Calculated properties

Compound  Symmetry  System  expt.  Method  Computed energy gap [eV]
FHV2  P-4m2  -  -  PBE  0.00
CCaO3  Pnma  +2% (010) biaxial strain  -  HSE06@PBE  6.85
Ag2Al3  P-3m1  -  -  LDA  0.00
O2Sn  P3_121  -  O2Sn (rutile, P42/mnm): band gap 3.54 eV (298 K, direct)  HSE06@PBE  3.29
AuIn  Cm  -  AuIn (phase not stated): band gap 0 eV (a metal, no gap)  PBE+D3(BJ)  0.00
BaO6PbTi2  Amm2  -  -  PBE  2.21
rhombohedral FeLaO3  R-3c  -  -  PBE  0.80
ordered Si0.5Ge0.5O2  P2_1  (001) biaxial strain, ε∥ = +3%, ε⊥ = 0  -  RPBE  4.24
CsLaMoO5  P4/nmm  at a pressure of 3 GPa  -  LDA  3.01
Bi2MgZr  R-3m  under uniaxial strain of -0.5% in the [0001] direction  -  r2SCAN  0.00
INi2P  P-6m2  -  -  PBE  0.00
ScNbO4  Cmmm  +0.75% uniaxial strain along [100]  unstrained ScNbO4 (monoclinic wolframite-type, P2/c): band gap 4.8 eV (powder, UV-vis diffuse reflectance)  PBE  2.09